Ga₃Al₅As₈ (Cm, No. 8), Cm ordered phase, 58% dissimilar pairs
functional: mBJ
calculated band gap: 1.9 eV

Ti₂Co₄InAl (P4/mmm, No. 123)
functional: MACE-MPA-0 (machine-learned potential)
remark: without LO-TO splitting
highest zone-center phonon: 356 cm⁻¹

BaTeF₆ (C2, No. 5)
functional: HSE06 hybrid DFT
calculated band gap: 6.0 eV

SiGeO₄ (P2₁, No. 4)
functional: HSE06 hybrid DFT
lattice constant a: 5.092 Å
lattice constant b: 5.080 Å
lattice constant c: 14.27 Å
density: 2.963 g/cm³
mean distance to the nearest neighbour: 1.662 Å
β of the conventional cell: 90.02 °

C₁₀H₆O₆ (C2/c, No. 15)
functional: r2SCAN+D3(BJ)
volume: 10 Å³ per atom
measured: volume 10.47 Å³/atom (296 K, diffraction)

YPt2B2 (Fddd)
functional: DFT (PBEsol)
density of states within about 0.2 eV of the Fermi level: 0.401 states/eV per atom

Ni₂AuCuSn₄ (P3̄m1, No. 164)
functional: PET-OMat-S (machine-learned potential)
elastic constant C44: 48.24 GPa
Poisson's ratio (Hill average): 0.326
longitudinal speed of sound in a polycrystal: 3.933 km/s
transverse speed of sound in a polycrystal: 1.997 km/s
elastic Debye temperature: 249.0 K

Nb₃VAu₂ (P1̄, No. 2)
functional: HISS
calculated band gap: 0.0 eV

Sr₂CoGe (R3m, No. 160)
functional: HSE06 hybrid DFT
lowest optical phonon at the zone centre (negative if imaginary): 71.55 cm⁻¹

Co2Pt2Ni3 (Cm)
functional: DFT (PBEsol)
density of states within about 0.2 eV of the Fermi level: 1.088 states/eV per atom
spin polarisation near the Fermi level: -67.18 %
largest spin moment on one atom: 1.849 μB

MnAlBSnO₆ (R3, No. 146)
functional: PET-OMat-S (machine-learned potential)
lowest optical phonon at the zone centre (negative if imaginary): 106.1 cm⁻¹

CdI2-type silicon disulfide
functional: HSE06+D3(BJ)
remark: doubtful: it includes the strain energy of another functional's geometry
formation energy: -0.8 eV per atom
measured: SiS2 (Ibam): formation enthalpy -250.6 kJ/mol (298 K)

TiNiCu4Al2 (Pmmm), -1% biaxial strain in the (010) plane
functional: DFT (PBEsol)
density of states within about 0.2 eV of the Fermi level: 0.608 states/eV per atom
energy relative to the unstrained cell: 1.765 meV/atom
mean in-plane stress, positive in tension: -2.163 GPa

MnCo2Ni9 (P4/mmm)
functional: r2SCAN meta-GGA
remark: without LO-TO splitting
highest zone-center phonon: 301 cm⁻¹

CaMgTi₄O₁₀ (Amm2, No. 38), uniaxial strain ε = +0.5% along [001]
functional: DFT (PBEsol)
remark: doubtful
electron effective mass: 1.25 electron masses

SnZnSe₂ (P3m1, No. 156)
functional: rev-vdW-DF2
elastic constant C33: 28.36 GPa
elastic constant C44: 7.77 GPa
Poisson's ratio (Hill average): 0.294

manganese monosilicide (Pm3̄m, No. 221)
functional: PET-OMat-S (machine-learned potential)
volume: 11 Å³ per atom
measured: MnSi (P213): volume 11.82 Å³/atom (diffraction)

Mn₈Sn (I4/mmm, No. 139)
functional: r2SCAN meta-GGA
density of states within about 0.2 eV of the Fermi level: 1.002 states/eV per atom

SrAuGe₂ (Cmcm, No. 63), (001) biaxial strain, ε = +2%
functional: r2SCAN meta-GGA
volume: 23 Å³ per atom

Rb2CsNbO4 (Fmm2)
functional: DFT (PBEsol)
lattice constant a: 8.714 Å
lattice constant b: 8.716 Å
lattice constant c: 10.29 Å
density: 3.917 g/cm³
mean distance to the nearest neighbour: 2.217 Å

Hf₃TiN₂ (Amm2, No. 38), (001) biaxial strain, ε = -0.5%
functional: HSE06 hybrid DFT
density of states within about 0.2 eV of the Fermi level: 0.304 states/eV per atom

CoIr₂Ni₃GeSi₅ (Pmm2, No. 25)
functional: MACE-MPA-0 (machine-learned potential)
formation energy: -0.4 eV per atom

Ag₅GaAs (P4/mmm, No. 123)
functional: r2SCAN meta-GGA
reflectance at 589 nm: 61.55 %
refractive index at 589 nm: 1.659
extinction coefficient at 589 nm: 3.192

zincblende beryllium telluride, biaxially strained by +1.6% in the (111) plane, cell otherwise fixed
functional: HLE17
electron effective mass: 0.41 electron masses